Computed values

[PBEsol] GeSi2O6 [C2], V substituting for Ge, 1 in 4: cell spin magnetic moment = 1 μB, maximum local spin moment = 0.901 μB
[PBEsol] hafnium dioxide (HfO2) [Pbca], (001) face, 15.1 Å thick: EA = 3.92 eV; vs observed: HfO2 (phase not stated): electron affinity = 2.5 eV
[PBE] niobium arsenide (NbAs) [I4_1md], (100) face, 3.5 Å thick: workfunction = 4.83 eV
[PET-OMat-S (machine-learned potential)] PtCrTe2 [P-3m1]: arithmetic mean of the Voigt and Reuss shear moduli = 14.21 GPa, polycrystalline Young's modulus (Hill) = 40.21 GPa, C11 = 113.7 GPa, C12 = 70.35 GPa, C13 = 54.70 GPa, C33 = 120.2 GPa
[Stillinger-Weber (force field)] Hg7Se2Te5 [Cm]: arithmetic mean of the Voigt and Reuss shear moduli = 15.37 GPa, polycrystalline Young's modulus (Hill) = 41.36 GPa, highest zone-center phonon frequency of the computed cell = 204.0 1/cm, νH = 0.346, longitudinal sound speed in the polycrystalline material = 2.828 km/s, polycrystalline transverse sound velocity = 1.373 km/s
[r2SCAN+D4] wurtzite lithium chloride (11-20), 9.8 Å thick: computed direct gap Eg,dir = 6.643 eV; vs observed: bulk LiCl (Fm-3m): band gap = 9.4 eV
[r2SCAN] CoNi3 [Cmmm]: a-axis lattice constant = 4.900 Å, lattice parameter b = 7.056 Å, unit-cell edge length c = 2.450 Å
[HSE06@PBE] monoclinic gallia (100), 11.9 Å thick: computed direct gap Eg,dir = 3.969 eV; vs observed: bulk Ga2O3 (β, C2/m): smallest direct gap = 4.9 eV (ARPES)
[PBE] titanium aluminide (TiAl) [Pmmm]: a-axis lattice constant = 3.071 Å, lattice parameter b = 3.816 Å, unit-cell edge length c = 8.594 Å
[PBE] zinc-blende indium(III) phosphide (110), 6.3 Å thick: ionization energy = 5.22 eV; vs observed: ionisation energy = 5.85 eV ((110) face, photoemission)
[LDA] GaAlPSb [R3m], (11-20) surface, 8.3 Å film: ionization energy = 5.09 eV
[PBEsol] Ge4SeS3, two-dimensional (2D) nanosheet: mean NN distance = 2.403 Å, height difference Δz between the highest and lowest atoms = 2.507 Å, a-axis lattice constant = 7.600 Å, lattice parameter b = 8.042 Å, average distance from Se to its 3 nearest neighbors = 2.596 Å, average distance from S to its 3 nearest neighbors = 2.472 Å
[WC] HfVO4 [P-421m], (100) surface, 4.7 Å film (remark: doubtful: it includes the strain energy of another functional's geometry): surface formation energy = 1.14 J/m2
[PBEsol] LaCsSi4 [C222_1], K_{Cs} defect, 25% K doping: density of electronic states g(E) within roughly 0.4 eV on either side of the Fermi level = 0.306 states/eV per atom
[PBE] PdCoSi2 (100) [P2_1], 4.6 Å thick: density of electronic states g(E) within roughly 0.2 eV on either side of the Fermi level = 0.580 states/eV per atom
[LDA] VTiC2 (10-10) [R-3m], 5.2 Å thick: workfunction = 4.11 eV
[PBE] Pt2GeSi (010) [Pmc2_1], 17.9 Å thick: density of electronic states g(E) within roughly 0.2 eV on either side of the Fermi level = 0.367 states/eV per atom
[PBE] β-tin (100) [I4_1/amd], 8.9 Å thick: surface formation energy = 0.42 J/m2; vs observed: Sn (I41/amd): mean surface energy = 0.685 J/m² (at the melting point)
[PBE+D3(BJ)] BiSbTe3 [Cm], two-dimensional (2D) nanosheet, 1L: ionization energy = 5.09 eV
[LDA] GeSi5 (100) [Imm2], d_slab = 5.8 Å, hydrogen termination: ionization energy = 4.95 eV
[r2SCAN] V3TiO8 [Cmmm], N_{O} defect (site 1 of 3), site fraction 1/16 (remark: doubtful: it includes the strain energy of another functional's geometry): ΔE_sub = 3.11 eV
[LDA] cobalt distannide (CoSn2), (101) slab, thickness ≈ 8 Å, Bi substituted for the outermost Sn: workfunction = 4.38 eV
[TPSS] Rb2CdHgF6 [Fm-3m] (remark: doubtful): reciprocal of the direction-averaged inverse hole effective mass = 0.953 m0
[HSE06+D3(BJ)] potassium arsenide (K3As) [P6_3/mmc], Ca_{K} defect (11-fold site), 5.56% Ca doping (remark: doubtful: the step to a band edge, which was taken from another method's bands, may not hold here): computed E_LUMO − E_HOMO = 0.000 eV